DFT results

When cubic CaTiO3 (Pm-3m) (started as Pm-3m) is calculated with r²SCAN, the density is 3.930 g/cm³, the mean distance to the nearest neighbour is 2.089 Å, the lattice constant a is 3.858 Å and the shortest distance from Ti to another atom is 1.929 Å. In the lab, it shows a = 3.897 Å (cubic perovskite, high-temperature phase, above about 1400 C). In the lab, CaTiO3 (Pnma) shows a density of 4.1 g/cm³ (293 K). When CsCl-type HgLu (Pm-3m) is calculated with GGA-PBEsol, the density is 13.45 g/cm³, the mean distance to the nearest neighbour is 3.112 Å, the lattice constant a is 3.593 Å and the mean distance from the Lu site to its 8 nearest neighbours is 3.112 Å. Experiment gives it a = 3.607 Å (CsCl type, 298 K). We ran GGA-PBE on rhombohedral BaSrZr2O6 (barium strontium zirconium oxide) (R3m) and found that its density is 5.652 g/cm³, its mean distance to the nearest neighbour is 2.234 Å, its lattice constant a is 5.931 Å, its lattice constant c is 14.56 Å and its mean distance from the Zr site to its 3 nearest neighbours is 2.079 Å. When orthorhombic Nb2SnS (niobium tin sulfide) (Imm2) is calculated with GGA-PBEsol, the density is 7.774 g/cm³, the mean distance to the nearest neighbour is 2.559 Å, the lattice constant a is 3.356 Å, the lattice constant b is 3.544 Å, the lattice constant c is 12.09 Å and the mean distance from the Sn site to its 6 nearest neighbours is 2.774 Å. We ran r²SCAN on monoclinic intermetallic Ta3Ag (P2/m) and found that its density is 15.19 g/cm³, its mean distance to the nearest neighbour is 2.743 Å, its lattice constant a is 2.743 Å, its lattice constant b is 4.761 Å, its lattice constant c is 5.518 Å and its β of the conventional cell is 99.23 °. We ran r²SCAN+rVV10 on orthorhombic WMo3O8 (tungsten molybdenum oxide) (Pmm2) and found that its density is 7.353 g/cm³, its mean distance to the nearest neighbour is 2.028 Å, its lattice constant a is 2.814 Å, its lattice constant b is 9.876 Å, its lattice constant c is 4.874 Å and its mean distance from the O site to its 3 nearest neighbours is 2.032 Å. When orthorhombic TiSi2 (titanium silicide) (Immm) is calculated with GGA-PBEsol, the density is 4.170 g/cm³, the mean distance to the nearest neighbour is 2.625 Å, the lattice constant a is 2.931 Å, the lattice constant b is 3.391 Å, the lattice constant c is 8.339 Å and the shortest distance from Ti to another atom is 2.649 Å. When TiSi2 (C54, Fddd) is measured, the density is 4.04 g/cm³. We ran r²SCAN on hexagonal GeO2 (P6_422) and found that its density is 3.527 g/cm³, its mean distance to the nearest neighbour is 1.731 Å, its lattice constant a is 5.373 Å, its lattice constant c is 5.910 Å and its mean distance from the Ge site to its 4 nearest neighbours is 1.731 Å. Measurements on GeO2 (α, tetragonal, P42/mnm) find a density of 6.239 g/cm³ (293 K). When tetragonal NaMgP (sodium magnesium phosphide) (P4/nmm) is calculated with r²SCAN, the density is 2.037 g/cm³, the mean distance to the nearest neighbour is 2.693 Å, the lattice constant a is 4.302 Å, the lattice constant c is 6.897 Å and the mean distance from the P site to its 9 nearest neighbours is 2.913 Å. We ran GGA-PBEsol on trigonal Cd7ZnS8 (cadmium zinc sulfide) (P3m1) and found that its density is 4.773 g/cm³, its mean distance to the nearest neighbour is 2.486 Å, its lattice constant a is 4.081 Å, its lattice constant c is 26.75 Å and its mean distance from the S site to its 4 nearest neighbours is 2.503 Å. When cubic TlNaTiF6 (thallium sodium titanium fluoride) (F-43m) is calculated with GGA-PBE, the density is 4.175 g/cm³, the mean distance to the nearest neighbour is 2.075 Å, the lattice constant a is 8.524 Å and the mean distance from the Tl site to its 12 nearest neighbours is 3.023 Å. When InGaS2 (P4/mmm) is calculated with GGA-PBE, the density is 4.942 g/cm³, the mean distance to the nearest neighbour is 2.734 Å, the lattice constant a is 3.909 Å, the lattice constant c is 5.467 Å and the mean distance from the S site to its 6 nearest neighbours is 2.754 Å. When TiWO5 (I4mm) is calculated with GGA-PBE, the density is 4.169 g/cm³, the mean distance to the nearest neighbour is 1.860 Å, the lattice constant a is 5.172 Å, the lattice constant c is 9.283 Å and the mean distance from the Ti site to its 5 nearest neighbours is 1.897 Å. We ran GGA-PBEsol on Ta2HfC3 (I4/mmm) and found that its density is 14.09 g/cm³, its mean distance to the nearest neighbour is 2.228 Å, its lattice constant a is 3.177 Å, its lattice constant c is 13.46 Å and its mean distance from the Hf site to its 6 nearest neighbours is 2.255 Å. We ran GGA-PBE on Pb2HfTiO6 (Imm2) and found that its density is 8.880 g/cm³, its mean distance to the nearest neighbour is 2.050 Å, its lattice constant a is 5.792 Å, its lattice constant b is 8.105 Å, its lattice constant c is 5.870 Å and its mean distance from the Hf site to its 6 nearest neighbours is 2.111 Å. When monoclinic Si5Ge7 (C2) is calculated with r²SCAN, the density is 4.553 g/cm³, the mean distance to the nearest neighbour is 2.411 Å, the lattice constant a is 8.261 Å, the lattice constant b is 8.231 Å, the lattice constant c is 6.961 Å and the β of the conventional cell is 90.16 °. When gamma′-Co3Nb (-2% (001) biaxial strain) is calculated with GGA-PBE, the density is 9.567 g/cm³, the mean distance to the nearest neighbour is 2.515 Å, the shortest distance from Co to its first shell of neighbours is 2.515 Å, the longest distance from Co to its first shell of neighbours is 2.566 Å and the strain normal to the (001) plane is 1.936 %. When orthorhombic PtPdHf2GeSi (Pmm2) is calculated with GGA-PBE, the density is 11.02 g/cm³, the mean distance to the nearest neighbour is 2.636 Å, the lattice constant a is 4.318 Å, the lattice constant b is 4.330 Å, the lattice constant c is 6.118 Å and the mean distance from the Hf site to its 4 nearest neighbours is 2.649 Å. We ran GGA-PBEsol on MoPt2-type Pt2W and found that its density is 21.23 g/cm³, its mean distance to the nearest neighbour is 2.718 Å, its lattice constant a is 2.759 Å, its lattice constant b is 3.940 Å, its lattice constant c is 8.261 Å and its mean distance from the W site to its 12 nearest neighbours is 2.762 Å. We ran GGA-PBE on orthorhombic PbBaAsBr (Pmm2) and found that its density is 4.318 g/cm³, its mean distance to the nearest neighbour is 2.982 Å, its lattice constant a is 4.455 Å, its lattice constant b is 5.481 Å, its lattice constant c is 7.865 Å and its mean distance from the Br site to its 4 nearest neighbours is 3.345 Å. When InB4N5 (R3m) is calculated with r²SCAN, the density is 4.959 g/cm³, the mean distance to the nearest neighbour is 1.637 Å, the lattice constant a is 2.608 Å and the lattice constant c is 38.90 Å. When trigonal intermetallic PdPt2 (P-3m1) is calculated with GGA-PBEsol, the density is 18.54 g/cm³, the mean distance to the nearest neighbour is 2.748 Å, the lattice constant a is 2.753 Å, the lattice constant c is 6.773 Å and the mean distance from the Pt site to its 12 nearest neighbours is 2.761 Å. We ran GGA-PBE on rhombohedral Li2NiMn3O8 (lithium nickel manganese oxide) (R-3m) (remark: not the ground state) and found that its density is 4.354 g/cm³, its mean distance to the nearest neighbour is 1.929 Å, its lattice constant a is 5.770 Å, its lattice constant c is 14.50 Å and its mean distance from the Ni site to its 6 nearest neighbours is 2.050 Å. When rhombohedral Li2VNbO6 (lithium vanadium niobium oxide) (R-3) is calculated with GGA-PBE, the density is 4.176 g/cm³, the mean distance to the nearest neighbour is 1.919 Å, the lattice constant a is 5.075 Å, the lattice constant c is 13.57 Å and the mean distance from the V site to its 6 nearest neighbours is 1.885 Å. We ran GGA-PBEsol on rhombohedral Sc2YAlO6 (scandium yttrium aluminum oxide) (R3) and found that its density is 4.390 g/cm³, its mean distance to the nearest neighbour is 1.998 Å, its lattice constant a is 5.296 Å, its lattice constant c is 14.10 Å and its mean distance from the Y site to its 6 nearest neighbours is 2.267 Å. When orthorhombic CoZrH3 (cobalt zirconium hydride) (Cmcm) is calculated with rev-vdW-DF2, the density is 6.528 g/cm³, the mean distance to the nearest neighbour is 1.743 Å, the lattice constant a is 3.526 Å, the lattice constant b is 10.34 Å, the lattice constant c is 4.277 Å and the mean distance from the Zr site to its 3 nearest neighbours is 2.123 Å. As measured, CoZrH3 (Cmcm) has a density of 6.5 g/cm³ and a = 3.527, b = 10.463, c = 4.343 Å (powder, 298 K, diffraction, on the paper's own axes). When defect chalcopyrite In2CdTe4 is calculated with GGA-PBE, the density is 5.431 g/cm³, the mean distance to the nearest neighbour is 2.852 Å, the lattice constant a is 6.407 Å, the lattice constant c is 12.70 Å and the mean distance from the In site to its 4 nearest neighbours is 2.851 Å. Measurements on it find a density of 5.9 g/cm³ (defect chalcopyrite) and a = 6.204, c = 12.4 Å (thiogallate). When trigonal Zr5TiN6 (zirconium titanium nitride) (P-3m1) is calculated with GGA-PBE, the density is 6.948 g/cm³, the mean distance to the nearest neighbour is 2.263 Å, the lattice constant a is 3.215 Å, the lattice constant c is 15.70 Å and the mean distance from the Zr site to its 6 nearest neighbours is 2.286 Å. When LiVS2 (C2/m) is calculated with GGA-PBEsol, the density is 3.503 g/cm³, the mean distance to the nearest neighbour is 2.411 Å, the lattice constant a is 5.744 Å, the lattice constant b is 3.294 Å, the lattice constant c is 6.114 Å and the β of the conventional cell is 90.07 °. When monoclinic BaSn3O4 (barium tin oxide) (Cm) is calculated with rev-vdW-DF2, the density is 6.262 g/cm³, the mean distance to the nearest neighbour is 2.186 Å, the lattice constant a is 5.255 Å, the lattice constant b is 4.851 Å, the lattice constant c is 11.60 Å and the β of the conventional cell is 90.94 °. We ran GGA-PBEsol on tetragonal Li4AsH (I4_1/a) and found that its density is 1.938 g/cm³, its mean distance to the nearest neighbour is 1.974 Å, its lattice constant a is 5.335 Å, its lattice constant c is 12.48 Å and its mean distance from the As site to its 8 nearest neighbours is 2.548 Å. When cubic intermetallic AuAl (Fd-3m) is calculated with GGA-PBEsol, the density is 11.07 g/cm³, the mean distance to the nearest neighbour is 2.794 Å, the lattice constant a is 6.453 Å and the mean distance from the Au site to its 8 nearest neighbours is 2.794 Å. Experimentally, AuAl (distorted MnP (B31) type, P21/m) has a density of 11 g/cm³ (X-ray density, Guinier X-ray diffraction).